Simulation summary

r2SCAN+rVV10 predicts that Ca5Ni9P7 (No. 174) has a density of 4.92 g/cm³, an energy relative to competing phases of 73 meV/atom, a cohesive energy per atom of 4.66 eV per atom and a DOS at the Fermi level of 0.59 per eV per atom.

r2SCANh gives NaAlTe2 (No. 140) an atomic volume of 29.3 A^3/atom.

r2SCAN predicts that C40 TaSi2 (P6422) has an atomic volume of 14.4 A^3/atom. In experiments on it, the volume is 14.47 Å³/atom (diffraction).

HSE06 gives PbTe5O11 (No. 15) a formation energy of -0.98 eV per atom.

RPBE gives a (100)-oriented surface of bilayer ruthenate Ca3Ru2O7 a ΔE_O (RPBE) of 2.41 eV.

HSE06, as a correction to r2SCAN+rVV10 predicts that a (0001)-oriented surface of BiInSe3 (No. 160) (remark: from the mean of two unlike faces) has an ionisation potential at the HSE06 level of 5.76 eV and a HSE06 electron affinity of the most stable surface of 4.68 eV.

HSE06 gives AgCu2AsS4 (No. 121) a net magnetization of 0.00 μ_B/atom.

RPBE predicts that a (321)-oriented surface of InTe-I has a surface energy γ of 0.07 J m⁻².

PBEsol predicts that ZrNbN (No. 129) has a G-modulus of 103 GPa and a Young's modulus of elasticity of 266 GPa.

RPA, on RPBE's structures predicts that the (001) surface of NiIr3Si2 (P21/m) (sites: 2) has an E_ads^RPA(CO) of -1.56 eV.

G0W0 with spin-orbit coupling gives Li2ZnI4 (Pnma) a theoretical electronic band gap of 4.97 eV.

r2SCAN+U+rVV10 predicts that Ag3V4O12 (No. 1) has a density of 5.04 g/cm³, an energy relative to competing phases of 31 meV/atom and a DOS at the Fermi level of 0.09 per eV per atom.